compound & space group & system & experimental value & method & theoretical minimum direct energy gap [eV] \\
\hline
zinc-blende BP & - & -3% biaxial strain in the (001) plane & BP (F-43m): smallest direct gap = 4.25 eV (film, photo- and electroreflectance) & GW (G0W0 from PBE) & 4.168 \\
nitratine (NaNO$_{3}$) & R$\bar{3}$c, No. 167 & - & - & HSE06@PBE & 5.516 \\
BGaAl2N4 & I-4 & - & - & PBE0@PBE & 4.978 \\
ordered Cd$_{0.5}$Zn$_{0.5}$S & P$\bar{4}$m2, No. 115 & +1.2% biaxial strain in the (001) plane & - & SCAN & 1.885 \\
rock-salt MgSe & Fm-3m & at 4.5 GPa & MgSe (zinc blende, F-43m) at ambient pressure: band gap = 4.05 eV (300 K) & GW (G0W0 from LDA) & 4.073 \\
NaInSe$_{2}$ (sodium indium selenide) & I4/mcm, No. 140 & - & - & HSE06@PBE & 2.320 \\
Al$_{3}$NAs$_{2}$ & I$\bar{4}$m2, No. 119 & - & - & PBEsol & 0.238 \\
antifluorite Na$_{2}$S & Fm$\bar{3}$m, No. 225 & at 8 GPa & - & GW (G0W0 from PBE) & 5.025 \\
spinel ZnGa$_{2}$O$_{4}$ & Fd$\bar{3}$m, No. 227 & - & - & PBEsol & 2.663 \\
CaWO4 & I41/a & - & - & LDA & 4.176 \\
zinc-blende GaAs & F-43m & -3% biaxial strain in the (001) plane & unstrained GaAs (F-43m): band gap = 1.42 eV (296 K, photoluminescence peak) & PBE & 0.194 \\
zincite (ZnO) & - & +1.6% biaxial strain in the (0001) plane & unstrained ZnO (wurtzite, P63mc): band gap = 3.2 eV & PBE0@PBE & 3.284 \\